First-principles data

evGW0@r2SCAN run on Na4MgGe2Se6 [C2] finished: calculated max. energy gap near EF = 3.695 eV, calculated HOMO-LUMO gap = 3.695 eV [observed: band gap 2.53 eV]
PBEsol+U run on LiVPO5 [Pnma] (remark: doubtful) finished: calculated max. energy gap near EF = 1.607 eV
PBE0 run on rhombohedral BaBiO3 [R-3, no. 148], substitutional strontium impurity at the barium site, 1 in 6 finished: calculated max. energy gap near EF = 1.841 eV, calculated HOMO-LUMO gap = 1.841 eV
HISS+SOC run on LuScHfO5 [Cmc2_1, no. 36] finished: calculated max. energy gap near EF = 7.144 eV, calculated HOMO-LUMO gap = 7.144 eV
GFN1-xTB (tight binding) run on Si2CN4 [Aea2, no. 41], substitutional nickel impurity at the carbon site, 25% Ni finished: calculated max. energy gap near EF = 2.305 eV, calculated HOMO-LUMO gap = 0.996 eV
r2SCAN+D3(BJ) run on rhombohedral BiAlO3 [R3c, no. 161], substitutional antimony impurity at the aluminum site, 1 in 8 finished: calculated max. energy gap near EF = 1.619 eV, calculated HOMO-LUMO gap = 1.619 eV
DD-r2SCANH run on hexagonal WO3 [P6/mmm, no. 191], substitutional titanium impurity at the tungsten site, 16.7% Ti (remark: doubtful: the moment doesn't fit the electron count, so bands are partly filled on this k-mesh) finished: calculated max. energy gap near EF = 1.345 eV, calculated HOMO-LUMO gap = 0.000 eV, net magnetic moment of the simulation cell (spin only) = 1 Bohr magnetons, maximum spin magnetic moment on a single atom = 0.211 Bohr magnetons [observed: WO3 (hexagonal, P6/mmm): optical gap 3.17 eV (nanostructure, hydrothermal nanosheet film grown with 20% ethanol, UV-Vis Tauc plot)]
RS-DDH run on La3ScO6 [Cmc2_1, no. 36] finished: calculated max. energy gap near EF = 6.148 eV, calculated HOMO-LUMO gap = 6.148 eV
HSE06+D3(BJ) run on TeBr4 [C2/c, no. 15], neutral missing bromine atom (2-fold site), 30-atom cell (remark: doubtful) finished: calculated max. energy gap near EF = 1.340 eV
rVV10 run on 2H-WSe2 [P6_3/mmc, no. 194], substitutional hafnium impurity at the tungsten site, 1 in 8 finished: calculated max. energy gap near EF = 0.615 eV, calculated HOMO-LUMO gap = 0.000 eV [observed: undoped WSe2 (2H, P63/mmc): band gap 1.2 eV]
rev-vdW-DF2 run on W2SSeTe2 [P3m1, no. 156], neutral sulfur on the selenium site, 24-atom cell finished: calculated max. energy gap near EF = 0.421 eV, calculated HOMO-LUMO gap = 0.421 eV
DFT-HSE06 run on BeZnTe2 [Pmn2_1, no. 31], substitutional arsenic impurity at the tellurium site (next to 1 Be and 3 Zn), 1 in 16 finished: calculated max. energy gap near EF = 2.334 eV, calculated HOMO-LUMO gap = 0.000 eV
BEEF-vdW run on MgO2 [Pa-3] finished: calculated max. energy gap near EF = 3.875 eV, calculated HOMO-LUMO gap = 3.875 eV [observed: MgO2 (Pa-3): optical gap 4.41 eV (nanostructure, UV-Vis absorption)]
DFT-r2SCAN run on TlSnBr3 [Cmcm, no. 63], substitutional sulfur impurity at the bromine site (4-fold site), 1 in 18 finished: calculated max. energy gap near EF = 1.388 eV, calculated HOMO-LUMO gap = 0.000 eV
PBEsol0 run on Cd5HgSSe5 [R3, no. 146] finished: calculated max. energy gap near EF = 1.890 eV, calculated HOMO-LUMO gap = 1.890 eV
GW (G₀W₀@HSE06) run on ScZn2SbO6 [R3, no. 146] finished: calculated max. energy gap near EF = 5.277 eV, calculated HOMO-LUMO gap = 5.277 eV
DFT-HSE06 run on MgCd4Zn2Te7 [Imm2, no. 44], neutral magnesium on the zinc site (site 1 of 2), 28-atom cell finished: calculated max. energy gap near EF = 1.922 eV, calculated HOMO-LUMO gap = 1.922 eV
DFT-HSE06 run on FrAu3Se2 [P-3m1, no. 164], substitutional silver impurity at the gold site, 1 in 18 (remark: doubtful: it relaxed to a cell whose proportions differ from the given one's by over 8%) finished: calculated max. energy gap near EF = 2.893 eV, calculated HOMO-LUMO gap = 2.893 eV
r2SCAN+D3(BJ) run on CaGe2O5 [P-1], Nb substituting for Ca, 25% Nb (remark: doubtful: the moment doesn't fit the electron count, so bands are partly filled on this k-mesh) finished: calculated max. energy gap near EF = 2.368 eV, calculated HOMO-LUMO gap = 0.000 eV
DSH run on Sr2Bi2O2Se3 [C2/m, no. 12] finished: calculated max. energy gap near EF = 1.900 eV, calculated HOMO-LUMO gap = 1.900 eV
HSE12 run on Mg3Cd3Zn2Se8 [P-4], neutral Se vacancy (next to 2 Cd, 1 Mg and 1 Zn), 32-atom cell finished: calculated max. energy gap near EF = 2.509 eV, calculated HOMO-LUMO gap = 2.509 eV
DFT-HSE06 run on Ac2NOCl [P3m1, no. 156], neutral missing nitrogen atom, 30-atom cell finished: calculated max. energy gap near EF = 1.017 eV, calculated HOMO-LUMO gap = 0.000 eV, net magnetic moment of the simulation cell (spin only) = 1 Bohr magnetons, maximum spin magnetic moment on a single atom = 0.055 Bohr magnetons
AM05 run on SrIn2O4 [Fd-3m, no. 227], substitutional hydrogen impurity at the oxygen site, 1 in 16 finished: calculated max. energy gap near EF = 2.189 eV, calculated HOMO-LUMO gap = 0.000 eV [observed: undoped SrIn2O4 (orthorhombic, Pnma): band gap 3.8 eV (powder, UV-vis diffuse reflectance)]
DFT-r2SCAN run on BN [F-43m], Ga substituting for B, 1 in 27 finished: calculated max. energy gap near EF = 4.797 eV, calculated HOMO-LUMO gap = 4.797 eV [observed: undoped BN (zincblende, F-43m): band gap 6.4 eV (300 K, indirect)]
r2SCAN+rVV10 run on In2Ga2Se3Te [P3m1, no. 156], neutral missing tellurium atom (site 1 of 2), 48-atom cell finished: calculated max. energy gap near EF = 0.317 eV, calculated HOMO-LUMO gap = 0.317 eV
HSE06+D3(BJ) run on P [Amm2, no. 38] finished: calculated max. energy gap near EF = 1.524 eV, calculated HOMO-LUMO gap = 1.524 eV [observed: P (bulk phosphorene (black phosphorus)): band gap 0.3 eV (298 K, bulk)]
MVS run on Na2NiO2 [Cmc2_1, no. 36] finished: calculated max. energy gap near EF = 1.056 eV, calculated HOMO-LUMO gap = 1.056 eV
DFT (LDA) run on SrZrGeO5 [C2/c, no. 15], substitutional bismuth impurity at the zirconium site, 1 in 4 finished: calculated max. energy gap near EF = 2.167 eV, calculated HOMO-LUMO gap = 0.104 eV
DFT-HSE06 run on Zn4SSeTe2 [Pmm2] finished: calculated max. energy gap near EF = 1.873 eV, calculated HOMO-LUMO gap = 1.873 eV
DFT-HSE06 run on ordered Cd0.6Hg0.4Te [Cm, no. 8] finished: calculated max. energy gap near EF = 0.821 eV, calculated HOMO-LUMO gap = 0.821 eV
DD-r2SCANH run on Ca4MgS5 [Immm] finished: calculated max. energy gap near EF = 4.116 eV, calculated HOMO-LUMO gap = 4.116 eV
rev-vdW-DF2 run on Bi2SiO5 [Cmc21] finished: calculated max. energy gap near EF = 2.844 eV, calculated HOMO-LUMO gap = 2.844 eV